Computed values

1. monoclinic W3B2 (space group C2/m): r2SCAN calculated E_gap 0.0 eV
2. rhombohedral RuCo2VTaTiCaSb4 (space group R3m): HSE06 calculated E_gap 0.6 eV
3. anatase-type tin(IV) oxide (space group I4_1/amd): DD-r2SCANH with spin-orbit coupling calculated E_gap 4.7 eV [experiment: SnO2 (rutile, P42/mnm): band gap 3.8 eV (powder, UV-vis-NIR diffuse reflectance)]
4. tetragonal RhSrSi3 (space group I4mm): r2SCAN calculated E_gap 0.0 eV
5. Ni3PtZn4 (space group I4/mmm): r2SCAN calculated E_gap 0.0 eV
6. trigonal HgSi32C32 (space group P-3m1): HSE06 calculated E_gap 0.3 eV
7. orthorhombic BiGaKSb3 (space group Pnma): r2SCAN+rVV10 calculated E_gap 0.5 eV
8. orthorhombic disodium ditungstate (space group Cmc2_1): DD-r2SCANH with spin-orbit coupling calculated E_gap 4.4 eV